Computed values

[mBJ] BaNCSCl [No. 11], uniaxially strained by +3% along [010], zero transverse strain: theoretical direct band gap = 5.318 eV
[PBEsol] tetragonal WO₃ [No. 129]: mean atomic volume = 13.9 Å³/atom [experimental value: volume = 13.83 Å³/atom (diffraction)]
[LAK] Sn₄Pt [No. 125] (remark: doubtful): electronic DOS in a window of about ±0.2 eV centered on the Fermi energy = 0.378 states/eV per atom
[LDA] Nb₂MgO₆ [No. 113] (remark: doubtful: it includes the strain energy of another functional's geometry): formation enthalpy = -3.18 eV per atom [experimental value: Nb2MgO6 (Pbcn): formation enthalpy = -2576 kJ/mol (powder, DSC heat of reaction of MgO with Nb2O5)]
[PBE] HfPdGe [P4/nmm]: formation enthalpy = -0.32 eV per atom
[PET-OMat-S (machine-learned potential)] Mn₂Na₂AsSb [No. 99] (remark: doubtful: it relaxed to a cell whose proportions differ from the given one's by over 8%): isotropic shear modulus μ (Hill approximation) = 16.17 GPa, E_VRH = 42.50 GPa, Hill-averaged Poisson ratio = 0.315, isotropic aggregate VP = 3.523 km/s, aggregate shear-wave velocity VS = 1.833 km/s, θD from elastic constants = 223.9 K
[r²SCAN] Sn₂SeTe₃ [No. 6]: ⟨d⟩ from the Sn site to its 6 NNs = 3.062 Å
[LDA] ScYN₂ [No. 8] (remark: doubtful: it includes the strain energy of another functional's geometry): formation enthalpy = -2.20 eV per atom
[GFN1-xTB (tight binding)] GaInN₂ [No. 166], under 16 GPa pressure: frequency of the lowest Γ-point optical mode (negative values denote imaginary frequencies) = 126.3 1/cm
[r²SCAN] FeTiSr₂O₆ [No. 123] (remark: doubtful: it includes the strain energy of another functional's geometry): formation enthalpy = -2.86 eV per atom
[PBE+D3(BJ)] GaAlSb2 [R3m]: mean atomic volume = 29.1 Å³/atom
[PBEsol+D3(BJ)] Ga₄Te₂SeS [No. 156]: theoretical band gap = 0.22 eV